DFT results

Calculations on InBiBa2Se5 (Cmc2_1) with BEEF-vdW yield a length of lattice vector a of 4.394 Å, a unit-cell parameter b of 19.596 Å and a length of lattice vector c of 13.473 Å. In the lab, it shows a = 4.328, b = 19.117, c = 13.181 Å (293 K, diffraction, on the paper's own axes).
Calculations on B2 RuHf (Pm-3m) with B3LYP yield a ΔEf of -1.04 eV atom⁻¹. Measurements on RuHf (Pm-3m) find a formation enthalpy of -183.6 kJ/mol (calorimetry).
Calculations on NaCl-type thorium monosulfide with rVV10 yield a length of lattice vector a of 5.781 Å. When it is measured, a = 5.68 Å (rock-salt).
Calculations on praseodymium hexaboride (Pm-3m) with DFT-r2SCAN yield a length of lattice vector a of 4.141 Å. Experiment gives PrB6 (Pm-3m) a = 4.12 Å (D2_1 (CaB6 type)).
Calculations on infinite-layer NiLaO2 with r2SCAN+D3 yield a spin moment at the Ni site of 0.96 μB.
Calculations on half-Heusler SnPdHf with optB86b-vdW yield an atomic volume of 21.0 Å³ per atom. As measured, it has a volume of 20.83 Å³/atom (diffraction).
Calculations on rhombohedral lanthanum aluminum oxide (R-3c) with r2SCAN0 yield an atomic volume of 10.7 Å³ per atom. When it is measured, the volume is 11.05 Å³/atom (diffraction).
With AM05, we obtain for Ag2NbS8P2 (Pnma) an atomic volume of 21.2 Å³ per atom. When it is measured, the volume is 20.92 Å³/atom (diffraction).
Calculations on cobalt antimonate (P4_2/mnm) with revPBE+D3 (remark: D3 may have made this false) yield a ΔEf of -1.22 eV atom⁻¹.
With DFT-PBE, we obtain for wolframite indium tantalate (P2/c) a rigidity modulus μ of the isotropic aggregate of 67.5 GPa, a polycrystalline Young's modulus E of 179 GPa, a ν_iso of 0.322, a C11 of 241 GPa, a C12 of 135 GPa and a C13 of 136 GPa.
Calculations on yttrium disilicide (P6/mmm) with r2SCANh yield a length of lattice vector a of 4.044 Å and a length of lattice vector c of 4.014 Å. Experiment gives YSi2 (P6/mmm) a = 3.85, c = 4.14 Å (AlB2 type).
With DFT (LDA), we obtain for rutile osmium dioxide a magnetic moment per atom of 0.00 Bohr magnetons per atom.
Calculations on 1T-CrTe2 (P-3m1) with optB88-vdW yield a length of lattice vector a of 3.839 Å and a length of lattice vector c of 6.147 Å. When CrTe2 (P-3m1) is measured, a = 3.788, c = 6.103 Å (powder X-ray diffraction).
Calculations on 1T-TiTe2 (P-3m1) with rev-vdW-DF2 yield a ΔEf of -0.71 eV atom⁻¹. Experiment gives it a formation enthalpy of -50.9 kcal/mol.
With HLE17, we obtain for CdHgSBr (Cmmm) (at the r2SCAN+rVV10 geometry) a theoretical energy band gap of 0.00 eV. When CdHgSBr (orthorhombic) is measured, the band gap is 2.41 eV.
With rev-vdW-DF2, we obtain for Rh3Nb (Pm-3m) a C33 of 420 GPa, a C44 of 189 GPa and a C66 of 189 GPa.